Calculated properties

As measured, Sr (Fm-3m) has a Poisson's ratio of 0.28 (α (A1), 298 K). According to DFT (PBEsol), fcc Sr has a Poisson's ratio (Hill average) of 0.276.

Experiment gives SrO (Fm-3m) a Poisson's ratio of 0.21 (cubic, polycrystal, 293 K), a longitudinal speed of sound of 5.674 km/s (300 K, Hill average of single-crystal elastic constants), a transverse speed of sound of 3.43 km/s (rock salt, single crystal, 300 K, Hill average from single-crystal constants, ultrasonic pulse) and a Debye temperature of 446 K (rock salt, calorimetric, from very high temperature heat capacity). At the DFT (PBEsol) level, rock-salt SrO shows a Poisson's ratio (Hill average) of 0.238, a longitudinal speed of sound in a polycrystal of 5.835 km/s, a transverse speed of sound in a polycrystal of 3.420 km/s and an elastic Debye temperature of 439.7 K.

At the DFT (PBEsol) level, B1 SrSe (-1.6% uniaxial strain parallel to [110]) shows a Poisson's ratio (Hill average) of 0.239, a longitudinal speed of sound in a polycrystal of 4.296 km/s, a transverse speed of sound in a polycrystal of 2.515 km/s and an elastic Debye temperature of 268.7 K.

Experimentally, SnSe (Pnma) has a longitudinal speed of sound of 2.73 km/s (ultrasonic pulse echo) and a transverse speed of sound of 1250 m/s (ultrasonic pulse echo). Experimentally, SnSe (orthorhombic distorted rock salt, Pnma) has a Debye temperature of 188 K (300 K). Experimentally, SnSe (α, Pnma) has a Poisson's ratio of 0.22. According to PET-OMAD-S (machine-learned potential), rock-salt SnSe in No. 225 has a Poisson's ratio (Hill average) of 0.325, a longitudinal speed of sound in a polycrystal of 3.720 km/s, a transverse speed of sound in a polycrystal of 1.895 km/s and an elastic Debye temperature of 212.6 K.

Experimentally, ZnSe (F-43m) at ambient pressure has a Poisson's ratio of 0.28 (polycrystal, CVD), a longitudinal speed of sound of 4.27 km/s (298 K), a transverse speed of sound of 2.46 km/s and a Debye temperature of 270 K (calorimetric, T to 0 limit, from fit to heat capacity data). According to DFT (PBE), zinc-blende ZnSe in F-43m (at 2 GPa) has a Poisson's ratio (Hill average) of 0.317, a longitudinal speed of sound in a polycrystal of 4.401 km/s, a transverse speed of sound in a polycrystal of 2.279 km/s and an elastic Debye temperature of 267.6 K.

In the lab, SrIr2 (Fd-3m) shows a Debye temperature of 180 K (calorimetric, T³ term of the low-temperature heat capacity). According to DFT (PBEsol), SrIr2 in Fd-3m has a Poisson's ratio (Hill average) of 0.345, a longitudinal speed of sound in a polycrystal of 4.187 km/s, a transverse speed of sound in a polycrystal of 2.039 km/s and an elastic Debye temperature of 257.2 K.

As measured, Cu (Fm-3m) has a Poisson's ratio of 0.34 (fcc, 293 K), a longitudinal speed of sound of 4.7 km/s (mean value), a transverse speed of sound of 2260 m/s (mean value) and a Debye temperature of 315 K (fcc, 298 K). According to PET-OMAD-S (machine-learned potential), Cu in No. 225 has a Poisson's ratio (Hill average) of 0.347, a longitudinal speed of sound in a polycrystal of 4.869 km/s, a transverse speed of sound in a polycrystal of 2.354 km/s and an elastic Debye temperature of 350.8 K.

Experimentally, CsCl (CsCl type, Pm-3m) has a Poisson's ratio of 0.265 (286 K, Hill average from single-crystal constants, ultrasonic pulse), a longitudinal speed of sound of 2.809 km/s (298 K, Hill average from single-crystal constants, ultrasonic pulse) and a transverse speed of sound of 1.594 km/s (286 K, Hill average from single-crystal constants, ultrasonic pulse). Experimentally, CsCl (Pm-3m) has a Debye temperature of 166 K. According to DFT (PBEsol), rock-salt CsCl has a Poisson's ratio (Hill average) of 0.305, a longitudinal speed of sound in a polycrystal of 2.633 km/s, a transverse speed of sound in a polycrystal of 1.395 km/s and an elastic Debye temperature of 134.8 K.

Measurements on BP (F-43m) find a Poisson's ratio of 0.19, a Knoop hardness of 32 GPa and a Debye temperature of 985 K. At the DFT (PBE) level, c-BP shows a Poisson's ratio (Hill average) of 0.124, a Vickers hardness (empirical estimate) of 24.49 GPa, a longitudinal speed of sound in a polycrystal of 11.31 km/s, a transverse speed of sound in a polycrystal of 7.411 km/s and an elastic Debye temperature of 1063 K.

Experimentally, ZnS (F-43m) has a Poisson's ratio of 0.31 (cubic, polycrystal, 293 K), a longitudinal speed of sound of 5.38 km/s (sphalerite), a transverse speed of sound of 2.78 km/s (from the shear modulus and density) and a Debye temperature of 310 K (sphalerite). At the PET-OMAD-S (machine-learned potential) level, zinc-blende ZnS in F-43m shows a Poisson's ratio (Hill average) of 0.308, a longitudinal speed of sound in a polycrystal of 5.343 km/s, a transverse speed of sound in a polycrystal of 2.813 km/s and an elastic Debye temperature of 349.6 K.

At the DFT (PBEsol) level, half-Heusler SnInLi shows a Poisson's ratio (Hill average) of 0.255, a longitudinal speed of sound in a polycrystal of 3.610 km/s, a transverse speed of sound in a polycrystal of 2.072 km/s and an elastic Debye temperature of 234.8 K.

At the DFT (PBE) level, rock-salt MgSe shows a Poisson's ratio (Hill average) of 0.222, a longitudinal speed of sound in a polycrystal of 5.324 km/s, a transverse speed of sound in a polycrystal of 3.183 km/s and an elastic Debye temperature of 380.8 K.